First-principles data

Task: estimate the r2SCAN result for Y2ZrP3 in Fmmm.
Answer: average volume per atom 21 Å³ per atom

Q: What does PBEsol give for GeO2 in #82?
A: The average volume per atom is 17 Å³ per atom.
Experiment gives GeO2 (P42/mnm) a volume of 9.20 Å³/atom (diffraction).

Task: estimate the HISS result for Ba4Zn3CdSn4 in #44.
Answer: average volume per atom 32 Å³ per atom

Q: What does HISS give for Na2Al2OSe3 in C2?
A: The average volume per atom is 22 Å³ per atom.

Task: estimate the LDA result for YScAg4 in #12 (+0.5% biaxial strain in the (010) plane).
Answer: average volume per atom 19 Å³ per atom

Task: estimate the SevenNet-l3i5 (machine-learned potential) result for YGaAl3N5 in #44 (+1% biaxial strain in the (100) plane).
Answer: average volume per atom 12 Å³ per atom

Q: What does r2SCAN give for In4BAs2PSb2 in #8 (-2.4% biaxial strain in the (001) plane)?
A: The average volume per atom is 26 Å³ per atom.

Q: What does HSE06 give for AlB2-type ScB2 in #191 (+1.5% uniaxial strain along [0001])?
A: The average volume per atom is 10 Å³ per atom.
Experimentally, unstrained ScB2 (P6/mmm) has a volume of 10.08 Å³/atom (diffraction).